DFT results

According to MACE-MPA-0 (machine-learned potential), Co2 P2 Zr1 in P$\bar{3}$m1, no. 164 (at p = 1.5 GPa) has an atomic volume of 14.0 A^3/atom.
According to PBEsol, MgCdZnTeO6 in R3 has an atomic volume of 11.3 A^3/atom.
At the HSE06 level, Ir1 Ni7 in Fm$\bar{3}$m, no. 225 shows an atomic volume of 11.7 A^3/atom.
At the r2SCAN+D4 level, Ag1 Al1 O2 in I$\bar{4}$2d, no. 122 shows an atomic volume of 12.5 A^3/atom. Experiment gives Ag1 Al1 O2 (P63/mmc) a volume of 11.09 Å³/atom (diffraction).
According to r2SCAN, Al2 Hf6 Pt1 in P$\bar{6}$2m, no. 189 has an atomic volume of 20.1 A^3/atom.
At the HSE06 level, As2 In5 N2 P1 in R3m, no. 160 (under biaxial strain of +0.8% in the (0001) plane) shows an atomic volume of 22.5 A^3/atom.
At the r2SCAN level, Al1 Ga1 In2 Te4 in P1, no. 1 shows an atomic volume of 32.7 A^3/atom.
According to PBEsol, Hf3Mn2In in Cmmm has an atomic volume of 17.1 A^3/atom.
At the PBEsol level, Ba2 S4 Si1 in Ama2, no. 40 shows an atomic volume of 27.4 A^3/atom.
At the LC-ωPBE level, Ba2 La1 Nb1 O6 in C2/m, no. 12 (-1% [100] uniaxial strain) shows an atomic volume of 15.9 A^3/atom. As measured, unstrained Ba2 La1 Nb1 O6 (C2/m) has a volume of 16.10 Å³/atom (diffraction).
At the PET-OMat-S (machine-learned potential) level, Ca1 Pt2 Sn1 in P4/mmm, no. 123 shows an atomic volume of 19.6 A^3/atom.
According to SevenNet-l3i5 (machine-learned potential), Au2 F8 Li1 Na1 in C2/m, no. 12 has an atomic volume of 15.1 A^3/atom.
At the HSE06+D3(BJ) level, Pt3 S8 Sn1 in P$\bar{3}$m1, no. 164 shows an atomic volume of 18.1 A^3/atom.
At the r2SCAN level, NbCo in P2/m shows an atomic volume of 13.9 A^3/atom.
At the HSE12s level, B4N2AsP in Pm shows an atomic volume of 8.9 A^3/atom.
According to HSE06, ZrNbMoPd in F-43m has an atomic volume of 17.3 A^3/atom.
According to MACE-MPA-0 (machine-learned potential), Mo1 Nb2 Ti1 in Cmm2, no. 35 has an atomic volume of 17.3 A^3/atom.
According to r2SCAN, Al1 Mg1 Ni2 in P4/mmm, no. 123 (+2.25% [110] uniaxial strain) has an atomic volume of 12.9 A^3/atom.
According to HSE06, RuCuAl2 in Fm-3m has an atomic volume of 13.1 A^3/atom.
At the SevenNet-0 (machine-learned potential) level, Cu3 In1 Zr4 in P4/mmm, no. 123 shows an atomic volume of 18.9 A^3/atom.
According to HSE06, B2 Mn3 Pd1 in Fmm2, no. 42 has an atomic volume of 11.5 A^3/atom.
According to PBEsol, Ag1 Bi1 O3 in C2/m, no. 12 has an atomic volume of 15.1 A^3/atom. In the lab, Ag1 Bi1 O3 (R-3) shows a volume of 14.81 Å³/atom (diffraction).
At the HSE06 level, Pt4SiGe in Imma shows an atomic volume of 15.3 A^3/atom.
According to HSE06, NaSr2AcTe3Se in Pm has an atomic volume of 35.4 A^3/atom.